First-principles data

ZrTe in P-6m2, +3% uniaxial strain along [1-100], other dimensions held | r2SCAN | energy relative to the unstrained cell 8.814 meV/atom | uniaxial stress, positive in tension 3.839 GPa
CI4 in Cmc21 | SevenNet-0+D3(BJ) (machine-learned potential) | volume 34 Å³ per atom
NaLi2WF6 in R-3 | r2SCAN (remark: doubtful: a missing or small moment may come from starting with too little spin, or none) | density 4.676 g/cm³ | mean distance to the nearest neighbour 1.958 Å | lattice constant a 5.191 Å | lattice constant c 15.28 Å | mean distance from the W site to its 6 nearest neighbours 2.068 Å
Co3Pt in I4/mmm, uniaxial strain ε = -3% along [001] | AM05 | net moment 1.4 μB per atom
Hf2TaSnS8 in P3m1 | rSCAN (remark: doubtful: it includes the strain energy of another functional's geometry) | energy of formation -1.3 eV per atom
Fe3Co2Ni7 in C2 | LDA | computed band gap 0.0 eV
V5IrSi2 in P-4m2 | PET-OMat-S (machine-learned potential) | volume 13 Å³ per atom
TaW2Cu in Fm-3m | EAM (force field) (remark: without LO-TO splitting) | top optical phonon 193 cm⁻¹
SrIr2P2 in I4/mmm | HSE06 | computed band gap 0.0 eV
IrCo2Cu2Al in Imm2, pressure: 3 GPa | HSE06 | computed band gap 0.0 eV
Ca8Pd in Fm-3m | mBEEF | energy of formation -0.2 eV per atom
Sc8AsPBi6 in Immm, -1% isotropic strain within the (100) plane | r2SCAN | lattice constant a 8.303 Å | lattice constant b 8.260 Å | lattice constant c 11.61 Å | density 7.171 g/cm³ | mean distance to the nearest neighbour 2.839 Å | shortest distance from Bi to its first shell of neighbours 2.908 Å
wurtzite CdS in P63mc | PBEsol (remark: doubtful) | static permittivity 10 [observed: static permittivity 10 (hexagonal, at 1 MHz)]
Fe4Ni5 in I4/mmm | r2SCAN | density of states within about 0.2 eV of the Fermi level 0.872 states/eV per atom | spin polarisation near the Fermi level -68.64 % | largest spin moment on one atom 3.051 μB
NiSnCl6 in R-3 | PBEsol | mean electron mass 2.03 electron masses
PdAu4Ag3 in I4/mmm, +2.4% biaxial strain in the (001) plane, other dimensions held | PBEsol | density of states within about 0.2 eV of the Fermi level 0.320 states/eV per atom | energy relative to the unstrained cell 17.47 meV/atom | mean in-plane stress, positive in tension 6.561 GPa
Zn4Cd6SeSTe8 in P1 | r2SCAN | mean electron mass 0.10 electron masses
HgVC4N4S4 in I-4 | MS-B86bl | net moment 0.1 μB per atom
TiTaFeCo in F-43m | HSE06 (remark: doubtful) | net moment 0.5 μB per atom
Al2Se3 in Imm2 | MACE-MPA-0 (machine-learned potential) | volume 26 Å³ per atom [observed: Al2Se3 (Cc): volume 24.63 Å³/atom (diffraction)]
Hf3VCo4 in P4/mmm | N12 | energy of formation -0.3 eV per atom
AlGaP2Te4Se4 in P1 | TASK (remark: doubtful) | hole mass (harmonic mean over directions) 0.801 m_e
C12H16CdN2S8 in C2/m, biaxially strained by +1.6% in the (010) plane, cell otherwise fixed | r2SCAN+rVV10 | computed smallest direct gap 1.596 eV
SrRuCoO6 in P-31m | PBEsol | lattice constant a 5.066 Å | lattice constant c 10.40 Å | density 4.938 g/cm³ | mean distance to the nearest neighbour 1.942 Å